Crystal	Space group	System	Method	Remark	Result	experiment
rhombohedral YAuOSe	R3m, #160	-	MACE-MPA-0 (machine-learned potential)	-	volume 19.9 Å^3/atom	-
Co4HfVSi4	Cmmm	-	GGA-PBEsol	doubtful: it includes the strain energy of another functional's geometry	E_form -0.59 eV/atom	-
Au5AgSn6	P-3m1	-	r²SCAN	-	electronic density of states near the Fermi level (within about 0.4 eV) 0.328 states/eV per atom	-
rhombohedral MoSTe	R3m, #160	-1% strain applied along the [1-100] axis	r²SCAN+D3(BJ)	-	volume 21.0 Å^3/atom	-
4H-carborundum	-	initial space group P63mc	r²SCAN	doubtful: it includes the strain energy of another functional's geometry	E − E(R3m) -0.49 meV per atom	-
trigonal W2ReO9	P-3m1, #164	+1.6% biaxial strain parallel to (0001)	GGA-PBEsol	-	electronic density of states near the Fermi level (within about 0.4 eV) 0.142 states/eV per atom; strain energy E_s 6.129 meV per atom; mean in-plane stress (negative in compression) 4.690 GPa	-
tetragonal ScHf2TaO8	I-4, #82	-	GGA-PBE	-	ρ 8.809 g/cc; lattice parameter a 5.064 Å	-
hexagonal NaLiTe2	P6_3/mmc, #194	P = 1.5 GPa	GGA-PBEsol	-	softest optical mode frequency at q = 0 (negative if unstable) -32.74 cm^-1	-
In3GaN4	P3m1	-0.5% biaxial strain in the (0001) plane	GFN1-xTB (tight binding)	-	volume 16.0 Å^3/atom	-
1T-TiTe2	P-3m1	-	PBE+D3(BJ)	-	electronic density of states near the Fermi level (within about 0.2 eV) 0.469 states/eV per atom; Fermi-surface average of v_F 4.632 10⁵ m/s; isotropically averaged Drude plasma energy 3.506 eV; in-plane Drude plasma frequency 3.973 eV; intraband plasma frequency ω_p (E ∥ c) 2.307 eV; ρ_0λ averaged over transport directions 20.24 10⁻¹⁶ Ω m²	-
wurtzite AlN	P63mc	+2.4% uniaxial strain along [11-20]	MEAM (force field)	-	volume 10.5 Å^3/atom	unstrained AlN (P63mc): volume 10.43 Å³/atom (diffraction)
hexagonal Mn2CoPd	P-6m2, #187	-	GGA-PBE	not the ground state	intraband plasma frequency ω_p (E ∥ c) 4.359 eV; ρ_0λ averaged over transport directions 10.98 10⁻¹⁶ Ω m²; (ρλ)_ab 10.47 10⁻¹⁶ Ω m²; product of resistivity and electron mean free path along the c direction 12.19 10⁻¹⁶ Ω m²	-
Pb2ZrTiO6	P4mm	-	HSE	-	calculated band gap 3.68 eV	-
tetragonal Ru3PtVSi5	P4mm, #99	-	optB86b-vdW	-	electronic density of states near the Fermi level (within about 0.2 eV) 0.393 states/eV per atom	-
cubic perovskite CaNbO3	Pm-3m, #221	-	DFT-LDA	doubtful	electronic density of states near the Fermi level (within about 0.2 eV) 0.236 states/eV per atom	-
Pt6GaAs	P4/mmm	-	PET-OMAD-S (machine-learned potential)	without LO-TO splitting	highest-frequency Γ mode without LO–TO splitting 182 cm^-1	-